Q: What does strained cells' levels (r²SCAN, without spin-orbit coupling) give for β-cadmium diphosphide?
A: The hole deformation potential Ξ_h is 0.8 eV.

Task: estimate the DD-r²SCANH with spin-orbit coupling result for tungstenite (tungsten disulfide) (P6₃/mmc, No. 194).
Answer: lowest direct band-to-band transition energy minus band gap in DD-r2SCANH 0.57 eV

Q: What does TASK give for silver metagermanate (P2₁2₁2₁, No. 19)?
A: The TASK-calculated energy separation between the lowest direct gap and the fundamental gap is 0.02 eV.

Q: What does DFT (r2SCAN) give for ordered Sn₀.₂₅Si₀.₇₅O₂ (P3₂21, No. 154)?
A: The average volume per atom is 13.8 Å³ per atom.

Task: estimate the phonons at Γ and the response to a field (r²SCAN) result for ordered In₀.₁₂₅Al₀.₈₇₅As (F4̄3m, No. 216).
Answer: static relative permittivity supplied to AMSET 10.7 and effective polar-optical-phonon (POP) energy 44 meV

Task: estimate the DFT (r2SCAN) result for dysprosium scandium antimonide (DyScSb) (P4/nmm, No. 129) (remark: 4f moments left out; the magnetic order is undecided).
Answer: maximum magnetic moment on an individual atom 0.29 μB, magnetisation μ_0M 0.05 T, absolute DOS spin polarization at E_F 24 % and energy advantage of parallel spin alignment over the best alternative arrangement 1 meV per magnetic atom

Task: estimate the DFT (r2SCAN) result for BiSbSeBr (R3̄m, No. 166).
Answer: calculated density 5.89 g/cm3, signed distance to the hull of all other phases (positive above) 11 meV/atom and atomization energy per atom 2.63 eV per atom

Task: estimate the DFT (r2SCAN) result for a (1 0 0) slab of ordered Mg₀.₂₅Hg₀.₇₅S (P4̄3m, No. 215).
Answer: γ_surf 0.22 J/m^2

Q: What does linear response in r²SCAN give for intermetallic Rh₈Ir (I4/mmm, No. 139)?
A: The EPC constant λ is 0.41.

Q: What does DFT (r2SCAN) give for C14 VBe₂?
A: The majority-minus-minority spin polarisation of the current is 0.00 %, the minimum directional plasma frequency is 2.76 eV, the largest plasma energy ħω_p along any direction is 2.92 eV, the ρλ figure of merit is 15.4 10⁻¹⁶ Ω m², the (ρλ)_min (best transport axis) is 14.3 10⁻¹⁶ Ω m² and the ρ × λ (worst-case axis) is 18.1 10⁻¹⁶ Ω m².

Task: estimate the hybrid DFT (HSE06) result for CuGa₂AsS₂ (I4̄m2, No. 119).
Answer: calculated bandgap 1.20 eV

Task: estimate the a model fitted to full electron-phonon transport (PBEsol, on bands fitted to HSE06's) result for CdBeSe2 (Pna21).
Answer: optimized power factor S²σ for electron doping (directional mean, model calibrated on full matrix elements) 5.3 μW/(cm K²)

Q: What does hybrid DFT (HSE06) give for rhenium ditelluride (P1̄, No. 2)?
A: The calculated bandgap is 0.90 eV.

Task: estimate the Boltzmann equation in the hybrid HSE06 result for silver gallium aluminum sulfide (Ag₂GaAlS₄) (I4̄, No. 82) (temperature: 300).
Answer: average κ_L at 300 K (HSE06, BTE) 1.30 W m-1 K-1, phonon thermal conductivity κ_ph in the direction where it is lowest, from the Boltzmann equation with HSE06 at 300 K 1.13 W m-1 K-1, lattice thermal conductivity anisotropy ratio κ_max/κ_min at 300 K (BTE, HSE06) 1.22, average phonon linewidth-to-frequency ratio at 300 K from the Boltzmann transport equation with HSE06 3.60 % and wave-like tunneling fraction of κ_L at 300 K from the Boltzmann transport equation with HSE06 9.00 %

Q: What does DFT (r2SCAN) give for Ba2ZnN2 (I4/mmm)?
A: The average volume per atom is 22.5 Å³ per atom.
When it is measured, the volume is 22.51 Å³/atom (diffraction).

Q: What does DFT (r2SCAN) give for dysprosium nickel phosphide (DyNi₄P₂) (P4₂/mnm, No. 136)?
A: The average volume per atom is 12.7 Å³ per atom.

Q: What does DFT (r2SCAN) give for otavite (cadmium carbonate) (R3̄c, No. 167)?
A: The modulus of elasticity in shear is 36 GPa and the elastic modulus is 97 GPa.

Q: What does r²SCAN+U give for barium nickel fluoride (Cmc2₁, No. 36)?
A: The calculated density is 5.16 g/cm3 and the signed distance to the hull of all other phases (positive above) is 2 meV/atom.

Task: estimate the Boltzmann equation in the hybrid HSE06 result for copper mercury indium sulfide (CuHg₂InS₄) (I4̄2m, No. 121) (temperature: 300).
Answer: average lattice thermal conductivity at 300 K (HSE06) 1.96 W m-1 K-1, phonon thermal conductivity κ_ph in the direction where it is lowest, from the Boltzmann equation with HSE06 at 300 K 1.55 W m-1 K-1, lattice thermal conductivity anisotropy ratio κ_max/κ_min at 300 K (BTE, HSE06) 1.40, average phonon linewidth-to-frequency ratio at 300 K from the Boltzmann transport equation with HSE06 4.03 % and wave-like tunneling fraction of κ_L at 300 K from the Boltzmann transport equation with HSE06 6.69 %

Q: What does DFT (PBEsol) give for magnesium zinc tin oxide (Mg₃₀ZnSnO₃₂) (P4/mmm, No. 123) (temperature: 300)?
A: The κ_lat,c (300 K, BTE, PBEsol) is 11.48 W m-1 K-1.

Task: estimate the anisotropic Eliashberg theory in r²SCAN result for intermetallic Nb₃Ga₂ (P4/mbm, No. 127).
Answer: anisotropic Migdal–Eliashberg critical temperature T_c (r²SCAN, SOC-corrected where applicable) 0.0 K

Q: What does r²SCAN, quasi-harmonic to first order give for lithium barium iron nitride (LiBa₂Fe₂N₃) (C2/c, No. 15)?
A: The direction-averaged linear expansion coefficient α_L(300 K) computed with the r2SCAN functional is 12.4 ppm/°C, the mean linear CTE (300–1000 K, r2SCAN) is 13.68 ppm/°C, the average Grüneisen parameter at 300 K (r2SCAN) is 1.23 and the isochoric temperature derivative of pressure at 300 K from r2SCAN is 2.45 MPa/K.

Q: What does Boltzmann equation in PBEsol, with Mg's mass set to 112.4 give for chalcopyrite magnesium silicon arsenide (temperature: 300, mass of: Mg, mass: 112.4)?
A: The mean lattice thermal conductivity at 300 K by the Boltzmann equation in PBEsol, with one element's mass changed is 6.66 W/(m K), the lattice thermal conductivity in its best direction at 300 K by the Boltzmann equation in PBEsol, with one element's mass changed is 6.98 W/(m K), the lattice thermal conductivity in its worst direction at 300 K by the Boltzmann equation in PBEsol, with one element's mass changed is 6.04 W/(m K), the ratio of the best direction's lattice thermal conductivity to the worst's at 300 K by the Boltzmann equation in PBEsol, with one element's mass changed is 1.16, the mean lattice thermal conductivity with one isotope of each element at 300 K by the Boltzmann equation in PBEsol, with one element's mass changed is 6.90 W/(m K) and the mean width of the phonons, as a share of their frequency, at 300 K by the Boltzmann equation in PBEsol, with one element's mass changed is 0.92 %.

Q: What does Boltzmann equation in PBEsol give for zinc rhodium oxide spinel (temperature: 300)?
A: The average lattice thermal conductivity at 300 K from the Boltzmann transport equation (PBEsol) is 45.16 W m-1 K-1, the lattice thermal conductivity along the least conductive direction at 300 K (BTE, PBEsol) is 45.16 W m-1 K-1, the ratio of highest to lowest directional lattice thermal conductivity at 300 K from the Boltzmann transport equation with PBEsol is 1.00, the mean relative phonon linewidth at 300 K (BTE, PBEsol) is 0.35 % and the relative contribution of phonon coherences to the lattice thermal conductivity at 300 K (BTE, PBEsol) is 0.93 %.

Task: estimate the r²SCAN+U result for Li₄Al₃Cr₃Sb₂O₁₆ (Cm, No. 8).
Answer: highest longitudinal piezoelectric charge constant 1.4 pC/N, piezoelectric coefficient e_33 along the direction of its maximum 0.30 C/m², largest transverse piezoelectric stress coefficient e31,f of a film clamped in plane 0.35 C/m², hydrostatic piezoelectric charge coefficient 0.7 pC/N and maximum shear piezoelectric coefficient 3.1 pC/N

Q: What does r²SCAN with independent particles and HSE06's gap, at 589 nm give for tantalum pentoxide (Pmmn, No. 59)?
A: The double refraction at 589 nm (if that is longer than the direct-gap wavelength) is 0.291 and the n at 589 nm (for ħω < direct E_g) is 2.14.

Q: What does DFT (r2SCAN) give for a (1 3 1̄) slab of thallium manganese sulfide (Tl₂Mn₃S₆) (C2/m, No. 12)?
A: The γ_surf is 0.32 J/m^2.

Q: What does DFT (r2SCAN) give for Ti₃GeO (Cmcm, No. 63)?
A: The average volume per atom is 13.3 Å³ per atom.

Q: What does r²SCAN with independent particles and HSE06's gap, at long wavelengths give for Ca(N3)2 (Fddd)?
A: The long-wavelength birefringence in the independent-particle approximation is 0.659 and the static refractive index in the independent-particle approximation is 1.90.

Q: What does DFT (r2SCAN) give for manganese titanium oxide (Mn₂TiO₆) (P3̄1m, No. 162)?
A: The modulus of elasticity in shear is 137 GPa and the elastic modulus is 348 GPa.

Q: What does r²SCAN+rVV10 give for lithium magnesium fluoride (Li₂MgF₄) (P4₁22, No. 91) (temperature: 300)?
A: The κ_ph ∥ c (300 K, BTE, r2SCAN) is 5.66 W m-1 K-1.

Q: What does r²SCAN+U give for copper molybdenum oxide (Cu₂MoO₅) (C2/m, No. 12)?
A: The calculated density is 4.69 g/cm3 and the signed distance to the hull of all other phases (positive above) is 28 meV/atom.